r2SCAN+D3(BJ) run on C₇H₃ClN₂O₂ (space group P1̄, no. 2), at 1.5 GPa finished: V/N = 11.1 Å³/atom; vs lab value: C7H3ClN2O2 (P-1) at ambient pressure: volume 12.91 Å³/atom (294 K, diffraction)
WC run on Cu₆Sn (space group R3̄m, no. 166) finished: V/N = 13.0 Å³/atom
GGA-PBEsol run on Ba₂BiNbO₆ (space group I4/m, no. 87) finished: V/N = 15.5 Å³/atom
MACE-MPA-0 (machine-learned potential) run on In₃Ga₄P₆As (space group R3m, no. 160) finished: V/N = 23.8 Å³/atom
GGA-PBEsol run on CsRbI2O6 (space group Pm) finished: V/N = 18.7 Å³/atom
HSE06+D3 run on C₂₈H₁₀F₈S₄ (space group P2₁/c, no. 14) finished: V/N = 11.7 Å³/atom; vs lab value: volume 11.56 Å³/atom (153 K, diffraction)
GGA-PBEsol run on YAg₃Al₂ (space group Cmmm, no. 65) finished: V/N = 18.5 Å³/atom
GGA-PBEsol run on LiHS (space group Pmc2₁, no. 26) finished: V/N = 15.2 Å³/atom; vs lab value: volume 15.81 Å³/atom (diffraction)
HSE run on RbIn₂TlSe₄ (space group P6̄m2, no. 187) finished: V/N = 28.0 Å³/atom
vdW-DF2 run on YCu₂AlGa (space group I4mm, no. 107), at 20 GPa finished: V/N = 15.6 Å³/atom
PET-MAD-S 1.6 (machine-learned potential) run on Re5Ag3 (space group Cmm2) finished: V/N = 15.7 Å³/atom
HSE run on Ta₄CoNi₃Si₄ (space group Pmm2, no. 25) finished: V/N = 14.9 Å³/atom